Computed values

According to r²SCAN, AgZrHf$_{2}$N (P4/mmm, tetragonal) has a V/N of 17 A^3/atom.
At the HSE06 level, CdO (cadmium(II) oxide) (R3m, rhombohedral) shows a V/N of 16 A^3/atom. When CdO (Fm-3m) is measured, the volume is 12.95 Å³/atom (diffraction).
According to r2SCAN+rVV10, MnIr2 (Cmmm) has a V/N of 14 A^3/atom.
At the GGA-PBEsol level, Cd3Zn2SeSTe3 (Cm) shows a V/N of 28 A^3/atom.
At the GGA-PBEsol level, rocksalt-derived NbMg$_{2}$N$_{3}$ (C2/m, monoclinic) shows a V/N of 10 A^3/atom.
According to GGA-PBEsol, GaAgZr$_{2}$ (P4/mmm, tetragonal) has a V/N of 19 A^3/atom.
At the LDA level, Pb$_{3}$SSe$_{2}$ (C2/c, monoclinic) shows a V/N of 26 A^3/atom.
At the MACE-MPA-0 (machine-learned potential) level, SrAgSn (P63/mmc) shows a V/N of 29 A^3/atom.
At the r2SCAN+SOC level, Mg$_{2}$GeO$_{4}$ (magnesium orthogermanate) (Imma, orthorhombic) (at 8 GPa) shows a V/N of 10 A^3/atom. Measurements on Mg2GeO4 (Fd-3m) at ambient pressure find a volume of 10.01 Å³/atom (diffraction).
At the r²SCAN level, CdZnPtRh (Pmmm, orthorhombic) shows a V/N of 15 A^3/atom.
According to GGA-PBEsol, RhNa$_{2}$ (Fm$\bar{3}$m, cubic) has a V/N of 25 A^3/atom.
According to MACE-MPA-0 (machine-learned potential), BaSr2Zn (P4/mmm) has a V/N of 43 A^3/atom.